DFT results

## M'-YTaO₄ (P2/c, monoclinic)
HSE06 results
theoretical band-gap energy: 5.70 eV
experimental value: optical gap 5.1 eV (at an unstated temperature, from absorption and luminescence, on a powder)

## Zr2Re (P42/mnm)
r2SCAN results
theoretical band-gap energy: 0.00 eV

## C18H10O3S3 (P-1)
HSE06 results
theoretical band-gap energy: 1.85 eV

## BaScO₂F (P4/mmm, tetragonal)
HSE06 results
theoretical band-gap energy: 4.84 eV